crystal & symmetry & case & theory & calculated band gap [eV] & lab value \\
\hline
tetragonal Cu$_3$SbSn$_2$ & P4/mmm, no. 123 & - & AM05 & 0.0 & - \\
In2GaPAs2 & Imm2 & - & PBEsol0 & 1.4 & - \\
Sr2MgO2I2 & C2/m & +2% biaxial strain in the (001) plane & EV93 & 3.9 & - \\
tetragonal NTaV & P4/nmm, no. 129 & - & r2SCAN+rVV10 & 0.0 & - \\
orthorhombic Se$_3$Sn$_2$Sr & Immm, no. 71 & -2.4% strain applied along the [010] axis & LDA & 0.5 & - \\
orthorhombic Ga$_2$PSb & Pmc2$_1$, no. 26 & keeping the Ga$_2$AsP lattice & HSE06 & 0.9 & - \\
orthorhombic AlMnNiRh & Pmmm, no. 47 & - & HSE06 & 0.0 & - \\
trigonal MoN$_2$Zr & P3m1, no. 156 & - & LAK & 0.0 & - \\
triclinic C$_8$H$_6$Br$_4$ & P$\bar{1}$, no. 2 & under an applied pressure of 2 GPa & TASK & 3.6 & - \\
monoclinic AlAuCu$_2$Mg$_4$ & C2/m, no. 12 & shear strain of +1.5% between the [100] and [010] directions & HSE06 & 0.0 & - \\
rhombohedral H$_6$NiPb & R$\bar{3}$m, no. 166 & biaxially strained by -2.4% in the (10$\bar{1}$0) plane & TPSSh & 2.9 & - \\
orthorhombic MgSe$_2$Zn & Pmm2, no. 25 & - & MS2 & 2.3 & - \\
HfTa5Si4 & P4/m & - & PBEsol & 0.0 & - \\
K3In2Br5 & I4/mmm & -3.6% biaxial strain in the (100) plane & evGW@r2SCAN & 3.1 & - \\
InGa4AlP6 & Pmm2 & +2% uniaxial strain along [001] & B3PW91 & 2.6 & - \\
Ag7AuAl2Sb & Cm & - & HSE06 & 0.0 & - \\
Co3Ga2 & P4/mmm & - & PBEsol+DMFT & 0.0 & - \\
monoclinic GaI$_4$In$_2$Li & P2/m, no. 10 & - & MN15 & 2.4 & - \\
Lu6ZnAl5 & Cmmm & - & BEEF-vdW & 0.0 & - \\
tetragonal FeIn$_2$S$_4$ & I$\bar{4}$, no. 82 & - & HSE06 & 2.5 & FeIn2S4 (alloy, Fd-3m): band gap 1.38 eV (300 K, optical transmission) \\
Ga2AlAs3 & I-4m2 & +2.4% biaxial strain in the (001) plane, other dimensions held & r²SCAN & 0.9 & - \\
trigonal S$_2$Sc$_3$Te & P$\bar{3}$m1, no. 164 & - & r2SCAN+D3(BJ) & 0.0 & - \\
orthorhombic LaMnRh$_2$Y & Imm2, no. 44 & - & PBEsol & 0.0 & - \\
tetragonal OS$_2$Y$_2$ & P4/nmm, no. 129 & keeping the Bi$_2$OS$_2$ lattice & HISS & 1.2 & - \\
orthorhombic Mg$_3$MoN$_4$ & Pmn2$_1$, no. 31 & biaxially strained by +0.75% in the (010) plane & DSH & 5.0 & - \\
tetragonal Ca$_2$O$_6$TiZr & P4/mmm, no. 123 & - & GW (G0W0 from r2SCAN) & 3.6 & - \\
cubic AgF$_6$NiRb$_2$ & Fm$\bar{3}$m, no. 225 & - & BLYP & 0.0 & - \\
Pb3HgS2Se2 & R3m & - & TASK & 1.4 & - \\
tetragonal AgAlCuInS$_4$ & I$\bar{4}$, no. 82 & - & HSE03 & 1.5 & - \\
Zr2TiSe6 & P-31m & - & HSE06 & 0.7 & - \\
tetragonal CaNbRu$_3$Ta & I4/mmm, no. 139 & - & PBEsol+DMFT & 0.0 & - \\
tetragonal Co$_2$GaNb$_2$P & I$\bar{4}$2d, no. 122 & - & r²SCAN & 0.8 & - \\